Simulation summary

crystal  symmetry  system  functional  remark  result  experiment
AuAg6In2  C2/m  -  r²SCAN  -  unit cell dimension a 9.489 angstrom; unit cell dimension b 4.148 angstrom; lattice parameter c 8.914 angstrom  -
B6Sc2Ti  #162  lutetium replacing scandium (Lu_Sc), 1 out of 12  HSEsol  -  N(E) within ~0.4 eV of E_F 0.212 states/eV per atom  -
Mo2NbPt8V  #69  -  rSCAN  -  N(E) within ~0.4 eV of E_F 0.598 states/eV per atom  -
Cu4Ge2SSeTe4  #8  -  r²SCAN+SOC  -  N(E) within ~0.4 eV of E_F 0.269 states/eV per atom  -
ordered Sc0.2Al0.8N  #8  silicon replacing nitrogen (Si_N) (site 4 of 5), 1 out of 15  HSE  doubtful  theoretical maximum gap around the Fermi energy 1.209 eV  Sc0.2Al0.8N (alloy, P63mc): band gap 5.0 eV (film, absorption edge from spectroscopic ellipsometry)
CaPtH4  Immm  (100) surface, 9.6 Å film  HISS+SOC  -  theoretical minimum direct band gap 2.552 eV  -
Rb7Au5O2  Immm  F substituting for O, 1 in 4  GGA-PBEsol  -  energy of substitution -0.88 eV  -
Ba2Au6Ge3  P31m  -  r²SCAN+SOC  -  N(E) within ~0.4 eV of E_F 0.394 states/eV per atom  -
BaAu2GaSi  P4/nmm  (100) surface, 9.1 Å film  HSE  -  work function φ 3.61 eV  -
MoTa2  #164  -  r²SCAN  -  unit cell dimension a 4.600 angstrom; lattice parameter c 5.596 angstrom  -
Cd5Se6Zn  #157  (10-10) slab, thickness t = 19.1 Å  HSE  -  electron affinity χ 4.22 eV  -
Cu4RhTa  #216  neutral copper on the tantalum site (Cu_Ta), supercell size: 24 atoms, reference: pure elements  N12  doubtful: it includes the strain energy of another functional's geometry  energy of formation 1.43 eV  -
GeSi5Ti2V8  #1  neutral titanium on the vanadium site (Ti_V) (site 4 of 4), supercell size: 32 atoms, reference: pure elements  r²SCAN+SOC  doubtful: it includes the strain energy of another functional's geometry  energy of formation -0.27 eV  -
Ag5Au7  #12  platinum replacing silver (Pt_Ag) (next to 5 Ag and 7 Au), 1 out of 15  r²SCAN  -  energy of substitution 0.11 eV  -
RhSiTa  #62  titanium replacing tantalum (Ti_Ta), 1 out of 8  GGA-PBEsol  doubtful: the average over energy may be far from the value at the Fermi level itself, and can even change the other way  N(E) within ~0.4 eV of E_F 0.416 states/eV per atom  -
CoLaNiP2  #119  -  PET-OMat-S (machine-learned potential)  -  mean atomic volume 16.1 Å³/atom  -